First-principles data

Q: What does PET-OMat-S (machine-learned potential) give for AlBNAs [P3m1] (remark: doubtful: it includes the strain energy of another functional's geometry)?
A: The ΔH<sub>f</sub> is -0.32 eV atom⁻¹.

In experiments on BaCoSO (Cmcm), a = 3.988, b = 12.755, c = 6.107 Å (X-ray powder diffraction, on the paper's own axes).
Q: What does DFT (PBEsol) give for BaCoSO [Cmcm] (+1.5% uniaxial strain along [010])?
A: The a is 3.866 Å, the b-axis lattice constant is 12.69 Å, the c-axis lattice parameter is 6.004 Å, the ρ is 5.511 g/cc, the mean nearest-neighbour (NN) spacing is 2.228 Å and the shortest center-to-vertex distance in the S coordination polyhedron is 2.263 Å.

Q: What does DFT (PBEsol) give for tetragonal YAgTe<sub>2</sub> [P-42<sub>1</sub>m] (under uniaxial strain of -1% in the [110] direction) (remark: doubtful)?
A: The static dielectric constant ε<sub>0</sub> is 18.8.

Task: estimate the DFT (PBEsol) result for CaMgS2 [Imma].
Answer: total energy with respect to the R-3m-ordered phase 22.39 meV per atom

Task: estimate the TPSS result for cubic AlB<sub>3</sub>P<sub>4</sub> [P-43m].
Answer: calculated E<sub>gap</sub> 1.05 eV

Task: estimate the DFT (PBE) result for Pb3ZrTi2O9 [P4mm] (+1.6% uniaxial strain along [001]).
Answer: a 3.903 Å, c-axis lattice parameter 14.36 Å, ρ 7.229 g/cc, mean nearest-neighbour (NN) spacing 2.032 Å, shortest center-to-vertex distance in the Pb coordination polyhedron 2.491 Å and longest Pb bond length in the first coordination shell 2.511 Å

Task: estimate the EAM (force field) result for tetragonal TiTaCo<sub>6</sub> [P4/mmm] (under uniaxial strain of -1.5% in the [100] direction).
Answer: volume per atom 12.5 Å³/atom

Q: What does DFT (PBE) give for CaScBiTe2Se2 [P2/m] (remark: doubtful: it includes the strain energy of another functional's geometry)?
A: The ΔH<sub>f</sub> is -1.09 eV atom⁻¹.

Task: estimate the r2SCAN meta-GGA result for hexagonal TaW<sub>2</sub>N<sub>3</sub> [P-62c] (+2.4% biaxial (0001) strain at constant perpendicular cell length).
Answer: near-Fermi-level density of states (DOS, window half-width ≈ 0.4 eV) 0.486 states/eV per atom

Task: estimate the rigid-ion Morse (force field) result for tetragonal Sr<sub>2</sub>TiSnO<sub>6</sub> [P4/mmm] (P = 7.5 GPa).
Answer: volume per atom 12.2 Å³/atom

Task: estimate the revPBE result for CuZr [R-3m].
Answer: near-Fermi-level density of states (DOS, window half-width ≈ 0.2 eV) 1.120 states/eV per atom, average electron speed at the Fermi level 3.848 10⁵ m/s and energy relative to the Cm phase 299.2 meV per atom

Task: estimate the r2SCAN meta-GGA result for cubic RhCo [Pm-3m] (remark: doubtful: it includes the strain energy of another functional's geometry).
Answer: relative energy E<sub>rel</sub> vs. the CuPt-type polymorph -49.73 meV per atom

Q: What does r2SCAN meta-GGA give for orthorhombic H<sub>2</sub>MnFeO<sub>4</sub> [Pmc2<sub>1</sub>] (P = 4 GPa)?
A: The longest O bond length in the first coordination shell is 1.984 Å and the volumetric change is -2.875 %.

Q: What does rev-vdW-DF2 give for monoclinic Hf<sub>3</sub>GeO<sub>8</sub> [P2/m]?
A: The calculated E<sub>gap</sub> is 2.38 eV.

Task: estimate the DFT (PBEsol) result for tetragonal Bi<sub>2</sub>ScAlO<sub>6</sub> [P4/mmm] (P = 10 GPa).
Answer: a 5.379 Å, c-axis lattice parameter 3.869 Å, ρ 8.692 g/cc, mean nearest-neighbour (NN) spacing 2.023 Å and mean Bi-site bond distance (CN = 12) 2.706 Å

Task: estimate the AM05 result for trigonal TiW<sub>3</sub>Al<sub>2</sub>C<sub>2</sub> [P3m1].
Answer: near-Fermi-level density of states (DOS, window half-width ≈ 0.4 eV) 0.454 states/eV per atom

Task: estimate the DFT (PBE) result for tetragonal TiNbO<sub>4</sub> [I-4m2] (biaxial ε<sub>∥</sub> = +1.2%, (001) plane).
Answer: strain along the (001) plane normal -1.878 %

Task: estimate the GFN1-xTB (tight binding) result for rhombohedral Al<sub>5</sub>P<sub>2</sub>As<sub>3</sub> [R3m].
Answer: volume per atom 21.5 Å³/atom

Q: What does HSE03 give for orthorhombic Ba<sub>3</sub>Ti<sub>2</sub>SnO<sub>9</sub> [Cmmm]?
A: The calculated minimum direct band gap is 3.603 eV.

Q: What does DFT-LDA give for cubic perovskite cesium lead bromide?
A: The electron band mass is 0.18 m_e.

Task: estimate the r2SCAN meta-GGA result for tetragonal Ga<sub>4</sub>AlP<sub>5</sub> [I-4m2].
Answer: static dielectric constant ε<sub>0</sub> 11.0

Task: estimate the Tersoff (force field) result for 4H-silicon carbide (biaxial ε<sub>∥</sub> = +1.5%, (0001) plane).
Answer: strain energy 8.354 meV per atom and direction-averaged in-plane stress σ<sub>ip</sub> (positive for tension) 8.384 GPa

Q: What does mBJ give for K3LiGe4 [Pnma]?
A: The electron band mass is 0.99 m_e.

Q: What does DFT-LDA give for tetragonal CaAg<sub>2</sub>GeO<sub>4</sub> [I-42m]?
A: The B<sub>0</sub> is 108 GPa.

Task: estimate the r2SCAN meta-GGA result for rhombohedral LaLuAl<sub>2</sub>O<sub>6</sub> [R32] (+2.4% biaxial (0001) strain at constant perpendicular cell length) (remark: doubtful).
Answer: strain energy 18.57 meV per atom

Task: estimate the PET-OMat-S (machine-learned potential) result for rhombohedral AlBN<sub>2</sub> [R3m].
Answer: volume per atom 8.3 Å³/atom

Task: estimate the rev-vdW-DF2 result for orthorhombic indium(I) iodide [Cmcm] (uniaxially strained by +1.6% along [010], zero transverse strain).
Answer: hole eff. mass (directional harmonic avg.) 0.286 m_e

Task: estimate the HSE06@PBE result for monoclinic rubidium dihydrogen phosphate [P2<sub>1</sub>/m].
Answer: calculated E<sub>gap</sub> 6.77 eV

Q: What does r2SCAN+rVV10 give for V2OTeI2 [P4mm] (at 2 GPa)?
A: The near-Fermi-level density of states (DOS, window half-width ≈ 0.2 eV) is 0.746 states/eV per atom.

Task: estimate the r2SCAN+D3(BJ) result for tetragonal Al<sub>6</sub>P<sub>5</sub>As [P-4m2] (P = 4 GPa).
Answer: calculated E<sub>gap</sub> 1.69 eV

Task: estimate the r2SCAN meta-GGA result for trigonal SrGeMoO<sub>6</sub> [P312] (remark: doubtful: it includes the strain energy of another functional's geometry).
Answer: ΔH<sub>f</sub> -2.36 eV atom⁻¹

Task: estimate the DFT (PBEsol) result for Cd2Zn3S3Se2 [R3m].
Answer: ΔH<sub>f</sub> -0.67 eV atom⁻¹